At the r2SCAN+SOC level, Sc6AsS5 (C2/m, #12) shows a density of states N(E) averaged over approximately EF ± 0.4 eV of 0.492 states/eV per atom.

At the MS-PBEl level, a neutral Ta vacancy (site 2 of 2) in tantalum molybdenum aluminum nitride (Ta2MoAlN2) (P4/nmm, #129) (48-atom cell, from the pure elements) (remark: doubtful: it includes the strain energy of another functional's geometry) shows a formation energy E_f of -0.52 eV.

According to BEEF-vdW, a (100) slab of intermetallic VMn2Al5 (I4/mmm, #139) (9.5 Å film) has a work function Φ of 4.67 eV.

According to r2SCAN, a Lu-for-La substitution (15-fold site) in intermetallic La3Cu (Pnma, #62) (1 in 24) has a density of states N(E) averaged over approximately EF ± 0.4 eV of 1.165 states/eV per atom.

At the HSEsol level, the (100) surface of YMoN3 (Ama2) (11.2 Å film) shows an EA of 2.69 eV.

According to HSE06, lithium yttrium molybdenum oxide (LiYMo3O8) (P3m1, #156) has a length of lattice vector a of 5.748 Å and a unit-cell edge length c of 5.178 Å. In the lab, it shows a = 5.781, c = 5.153 Å (powder diffraction).

At the MACE-MPA-0 (machine-learned potential) level, tetragonal Ru2Si3 shows a volume of 13.9 Å³ per atom. In the lab, it shows a volume of 13.47 Å³/atom (diffraction).

According to PBEsol, iridium germanide (IrGe) (Pnma, #62) has a volume of 15.4 Å³ per atom. In experiments on it, the volume is 15.37 Å³/atom (diffraction).

According to r2SCAN, a (10-11) slab of silver zirconium chloride (Ag2ZrCl6) (R-3, #148) (10.9 Å film) has a calculated VBM–CBM gap of 2.75 eV.

At the PBEsol level, a Pb-for-Al substitution (14-fold site) in intermetallic PtNi2Al3 (P4/mmm, #123) (1 in 12) (remark: doubtful) shows a substitution energy of 2.73 eV.

According to PBEsol, a neutral Ir vacancy (site 2 of 2) in intermetallic Ti6Ir7Al16 (Fm-3m, #225) (29-atom cell, from the pure elements) has a formation energy E_f of 3.38 eV.

According to BLYP, an Ir-for-Co substitution in intermetallic TiCo4Pt (F-43m, #216) (1 in 16) (remark: doubtful: it includes the strain energy of another functional's geometry) has a substitution energy of 0.07 eV.

According to HSEsol, the (100) surface of MgZn3O4 (C2/m) (11.0 Å film) has a calculated VBM–CBM gap of 3.22 eV. Experimentally, MgZn3O4 (alloy, P63mc) has a band gap of 3.83 eV (film, optical absorption).

At the WC level, the (100) surface of MgZn2Te3 (I-4m2) (6.5 Å film) shows a calculated minimum direct band gap of 1.825 eV.

According to HSEsol, a (100) slab of intermetallic CrAl (P4/nmm, #129) (11.9 Å film) has a calculated VBM–CBM gap of 0.00 eV.

According to EAM (force field), a (0001) slab of intermetallic Pd3Ni (P63/mmc, #194) (6.6 Å film) has an E_surf of 1.53 J/m².